First-principles data

TPSS predicts that ZrSi3C2Ge2 in Cmm2 (at 5 GPa) has a density of states within about 0.2 eV of the Fermi level of 0.215 states/eV per atom. AM05 gives tetrataenite (NiFe) a density of states within about 0.2 eV of the Fermi level of 0.639 states/eV per atom, a mean Fermi velocity of 4.497 10⁵ m/s, a spin polarisation near the Fermi level of -33.26 %, a largest spin moment on one atom of 2.515 μB and an energy relative to the CsCl type structure of -159.1 meV/atom. When Fe0.5Ni0.5 (alloy, Fm-3m) is measured, the ordered moment is 2.6 μB (for Fe, neutron diffraction and magnetometry). DFT-PBE gives C15 Fe2Zr in No. 227 a density of states within about 0.2 eV of the Fermi level of 0.840 states/eV per atom, a spin polarisation near the Fermi level of -15.63 % and a largest spin moment on one atom of 1.762 μB. Measurements on it find an ordered moment of 2.11 μB (single crystal, for Fe, 4.2 K, polarized and unpolarized neutron diffraction). DFT-r2SCAN predicts that Ge2Zn3As2O2 in No. 139 has a density of states within about 0.2 eV of the Fermi level of 0.060 states/eV per atom. DFT-PBEsol predicts that TaNbAsP in Imm2 (+3% uniaxial strain along [100], other dimensions held) (remark: doubtful: the k-mesh, or the interpolation on it, may be too coarse) has a density of states within about 0.2 eV of the Fermi level of 0.166 states/eV per atom and a mean Fermi velocity of 3.094 10⁵ m/s. DFT-r2SCAN predicts that Fe3Ge in Pm-3m has a density of states within about 0.2 eV of the Fermi level of 0.394 states/eV per atom, a mean Fermi velocity of 5.313 10⁵ m/s, a spin polarisation near the Fermi level of 6.45 % and a largest spin moment on one atom of 2.711 μB. In the lab, Fe3Ge (Pm-3m) shows an ordered moment of 2.2 μB (for Fe, magnetization and Mossbauer spectroscopy). SCAN predicts that TaVS5 in I4mm has a density of states within about 0.2 eV of the Fermi level of 0.537 states/eV per atom. DFT-PBEsol gives SnLiMg in No. 216 a density of states within about 0.2 eV of the Fermi level of 0.428 states/eV per atom, a mean Fermi velocity of 8.366 10⁵ m/s, a shear modulus (Hill average) of 14.09 GPa, a Young's modulus (Hill average) of 37.48 GPa, an elastic constant C11 of 53.17 GPa and an elastic constant C12 of 28.62 GPa. DFT-PBEsol predicts that TiWO4 in No. 65 (at a pressure of 4 GPa) has a density of states within about 0.2 eV of the Fermi level of 0.571 states/eV per atom. DFT-PBEsol gives W3Ti in No. 10 (-0.75% strain applied along the [001] axis) a density of states within about 0.2 eV of the Fermi level of 0.835 states/eV per atom. DFT-PBEsol gives a sheet of InSbTe3 (remark: doubtful) a density of states within about 0.2 eV of the Fermi level of 0.071 states/eV per atom. LDA (VWN) gives VCrS4 in No. 187 (under biaxial strain of +0.75% in the (0001) plane) a density of states within about 0.2 eV of the Fermi level of 0.510 states/eV per atom and a largest spin moment on one atom of 0.000 μB. DFT-r2SCAN gives ZrNbCN in P4/mmm a density of states within about 0.2 eV of the Fermi level of 0.348 states/eV per atom and a mean Fermi velocity of 8.135 10⁵ m/s. RPBE predicts that PtIrSi in Pm has a density of states within about 0.2 eV of the Fermi level of 0.603 states/eV per atom. DFT (LDA) predicts that Ag2CuTi in P4/mmm (at 16 GPa) has a density of states within about 0.2 eV of the Fermi level of 1.432 states/eV per atom, a mean Fermi velocity of 2.047 10⁵ m/s, a spin polarisation near the Fermi level of 33.75 % and a largest spin moment on one atom of 0.734 μB. DFT-PBEsol predicts that SnZn3Te4 in P4/mmm has a density of states within about 0.2 eV of the Fermi level of 0.312 states/eV per atom. DFT-PBE gives WC-type niobium nitride a density of states within about 0.2 eV of the Fermi level of 0.112 states/eV per atom and an energy relative to the P63/mmc structure of -21.99 meV/atom. DFT-PBE gives Mo2WHfN4 in No. 12 (ε_biax = +3% in the (001) plane, all other strains zero) a density of states within about 0.2 eV of the Fermi level of 0.392 states/eV per atom, an energy relative to the unstrained cell of 44.25 meV/atom and a mean in-plane stress, positive in tension of 21.00 GPa. DFT-PBEsol predicts that Cd3Au2Ni3 in No. 47 (under biaxial strain of +1.6% in the (001) plane) (remark: doubtful) has a density of states within about 0.2 eV of the Fermi level of 0.425 states/eV per atom. DFT-PBE gives ZrAu2CaSe4 in No. 44 (at the lattice parameters of PbAu2ZrSe4) a density of states within about 0.2 eV of the Fermi level of 0.146 states/eV per atom. DFT-PBEsol predicts that beta′-ZnAg in No. 221 (+1% strain applied along the [111] axis) has a density of states within about 0.2 eV of the Fermi level of 0.243 states/eV per atom, a mean Fermi velocity of 14.59 10⁵ m/s, an energy relative to the unstrained cell of 0.834 meV/atom and a uniaxial stress, positive in tension of 1.734 GPa. DFT (LDA) gives Pt3Ru7 in No. 38 (+2.4% strain applied along the [001] axis) a density of states within about 0.2 eV of the Fermi level of 1.032 states/eV per atom. DFT-PBEsol gives CuOsZr2 in No. 123 (-1.6% strain applied along the [110] axis) (remark: doubtful: the differences between the cells may be largely numerical noise or rounding) a density of states within about 0.2 eV of the Fermi level of 0.798 states/eV per atom and a mean Fermi velocity of 3.285 10⁵ m/s. DFT-PBEsol gives Ti3VSi2Ge2 in No. 6 (under biaxial strain of +1.2% in the (010) plane) a density of states within about 0.2 eV of the Fermi level of 0.532 states/eV per atom, an energy relative to the unstrained cell of 3.154 meV/atom and a mean in-plane stress, positive in tension of 2.881 GPa.